Calculated properties

Task: estimate the hybrid DFT (HSE06) result for CuAlW₂O₈ (P2).
Answer: theoretical smallest direct gap 1.580 eV

Q: What does rSCAN give for CdPbSSe (Cm)?
A: The theoretical smallest direct gap is 1.841 eV.

When unstrained GaSb (zincblende, F-43m) is measured, the band gap is 0.7 eV (300 K).
Task: estimate the hybrid DFT (HSE06) result for gallium(III) antimonide (at the lattice parameters of AlSb).
Answer: theoretical smallest direct gap 0.252 eV

Q: What does DFT (r2SCAN) give for a free-standing 2D crystal of ordered W₀.₅Mo₀.₅O₃ (strained +4.5% along both in-plane axes)?
A: The theoretical smallest direct gap is 3.235 eV.

When Si3N4 (Fd-3m) is measured, the band gap is 5.05 eV.
Task: estimate the PBE0@PBE result for β-trisilicon tetranitride.
Answer: theoretical smallest direct gap 6.684 eV

Task: estimate the GLLB-SC result for ZrCl4 (P2/c) (at 6 GPa).
Answer: theoretical smallest direct gap 5.216 eV

Task: estimate the HSE06@PBE result for a free-standing 2D crystal of antimony(III) iodide.
Answer: theoretical smallest direct gap 3.000 eV

Q: What does hybrid DFT (HSE06) give for In₂GaP₂As (Imm2)?
A: The theoretical smallest direct gap is 1.272 eV.